Within vdW-DF3-opt2, BaCuSO [Pmmm, No. 47] (under uniaxial strain of -0.75% in the [001] direction) is found to have a density of states within about 0.2 eV of the Fermi level of 0.417 states/eV per atom, a mean Fermi velocity of 4.291 10⁵ m/s, an energy relative to the unstrained cell of 0.180 meV/atom and a uniaxial stress, positive in tension of -0.316 GPa. HgSnSe [R3m, No. 160] was studied in r2SCAN (remark: doubtful), where its hole mass (harmonic mean over directions) equals 1.092 m_e. Ta2OsIr2NiZn2 [P-4m2] was studied in PBEsol, where its energy of formation equals -0.36 eV per atom. Ta2Fe3Ni4 [C2/m, No. 12] was studied in mBEEF, where its net moment equals 0.88 μB per atom. Y4Sb3S [Pmm2] was studied in r2SCAN, where its density of states within about 0.2 eV of the Fermi level equals 0.338 states/eV per atom. Al2S3 [Imm2] was studied in r2SCAN, where its calculated band gap equals 2.46 eV. Experiment gives Al2S3 (P61) a band gap of 4.1 eV. Within WC, Ca2BiNbO6 [C2/m, No. 12] is found to have a hole mass (harmonic mean over directions) of 0.568 m_e. Co6NiTa2Sn2 [P3m1, No. 156] was studied in LDA, where its calculated band gap equals 0.00 eV. Within PBEsol, TaNbNiAl5 [Pmm2] is found to have a bulk modulus of 143 GPa. Within HSE06, Cu2ZnCl4 [I-42m, No. 121] is found to have a calculated smallest direct gap of 3.136 eV. Within PBEsol, SrLiSeF [P4/nmm, No. 129] (remark: doubtful) is found to have a hole mass (harmonic mean over directions) of 0.722 m_e. Within LAK, In3BiTe2 [I4/mmm] is found to have an energy of formation of -0.25 eV per atom. C19H14F6N2 [P-1] (at 1.5 GPa) was studied in r2SCAN+D3(BJ) (remark: doubtful: the cell isn't fully relaxed), where its volume equals 9.1 Å³ per atom. In the lab, C19H14F6N2 (P-1) at ambient pressure shows a volume of 10.38 Å³/atom (90 K, diffraction). Within r2SCAN, CaCoS2O8 [C2/m, No. 12] is found to have an energy of formation of -1.93 eV per atom. Within HSEsol+SOC, SnZn4S3Se2 [Imm2, No. 44] is found to have a calculated band gap of 1.24 eV. L12 Fe3Ge was studied in PET-OMat-S (machine-learned potential), where its shear modulus (Hill average) equals 64.40 GPa, its Young's modulus (Hill average) equals 168.7 GPa, its elastic constant C11 equals 193.6 GPa, its elastic constant C12 equals 124.8 GPa, its elastic constant C44 equals 97.89 GPa and its Poisson's ratio (Hill average) equals 0.310. Cd5BeS3Te3 [Cm, No. 8] (ε_biax = -2.4% in the (001) plane) was studied in HSE06, where its calculated band gap equals 1.60 eV. Within PBEsol+DMFT, Ti4Co2AgIn4 [P2/m, No. 10] (ε_biax = -2.4% in the (001) plane) is found to have a largest lasting moment of a d shell in the paramagnet of 0.194 μB, a largest instantaneous moment of a d shell of 1.654 μB and a mass enhancement of the quasiparticles of 1.231. Within rev-vdW-DF2, C5N4 [R3c, No. 161] (ε_biax = +3% in the (11-20) plane) is found to have an onset of strong absorption (10 per μm) of 5.981 eV, a reflectance at 589 nm of 7.898 %, a refractive index at 589 nm of 1.782, an extinction coefficient at 589 nm of 0.000, a refractive index at 193 nm of 3.180 and an extinction coefficient at 193 nm of 0.702. Within LDA, K2ZrPoO6 [P4/mmm, No. 123] (P4/mmm ordering, 67% unlike pairs) is found to have a density of states within about 0.4 eV of the Fermi level of 0.371 states/eV per atom. Within r2SCAN, ordered Cd0.25Hg0.75S0.25Te0.75 [Amm2, No. 38] (ε_biax = -1% in the (001) plane) is found to have a lattice constant a of 4.483 Å, a lattice constant b of 8.985 Å, a lattice constant c of 13.01 Å, a density of 7.156 g/cm³, a mean distance to the nearest neighbour of 2.706 Å and a shortest distance from S to its first shell of neighbours of 2.625 Å. Within r2SCAN+D3(BJ), IrSe2 [R-3m] is found to have a density of 9.190 g/cm³, a mean distance to the nearest neighbour of 2.487 Å, a lattice constant a of 3.638 Å, a lattice constant c of 16.56 Å and a mean distance from the Se site to its 3 nearest neighbours of 2.487 Å. RbTlSc2Se4 [P-6m2, No. 187] was studied in GAM, where its lowest optical phonon at the zone centre (negative if imaginary) equals 30.40 cm⁻¹, its mean electronic relative permittivity equals 7.527 and its long-wavelength refractive index (mean over directions) equals 2.744. ordered PbSe0.5S1.5 [Pmc2_1, No. 26] was studied in r2SCAN, where its energy of formation equals -0.41 eV per atom. Rh7Ag [Fm-3m] was studied in r2SCAN, where its density equals 12.19 g/cm³, its mean distance to the nearest neighbour equals 2.712 Å, its lattice constant a equals 7.670 Å and its mean distance from the Rh site to its 12 nearest neighbours equals 2.712 Å. ordered W0.0625Mo0.9375 [Pm-3m, No. 221] was studied in LDA, where its density of states within about 0.4 eV of the Fermi level equals 0.669 states/eV per atom. Hf4ZrRh [P4/mmm] (+1% uniaxial strain along [001], other dimensions held) was studied in r2SCAN, where its density of states within about 0.2 eV of the Fermi level equals 0.926 states/eV per atom, its energy relative to the unstrained cell equals 0.729 meV/atom and its uniaxial stress, positive in tension equals 1.441 GPa. Within r2SCAN, NiGeO3 [R32] (R32 order with 88% unlike pairs) (remark: not the ground state) is found to have a mean electron mass of 0.30 electron masses. A two-dimensional structure of ordered InTe0.5Se0.5 was studied in r2SCAN, where its lattice constant a equals 4.189 Å, its mean distance to the nearest neighbour equals 2.750 Å and its height between the outermost atoms equals 5.427 Å. Within PBEsol, RhCu [I4_1/amd, No. 141] is found to have a calculated band gap of 0.00 eV. Within HSE06, InAsS3Se [P1, No. 1] (same cell size and shape as InPS3Se) is found to have a bulk modulus of 22 GPa. Within EAM (force field), Co5Pd4Ni [P3m1, No. 156] (under uniaxial strain of -2% in the [1-100] direction) is found to have a volume of 12.7 Å³ per atom.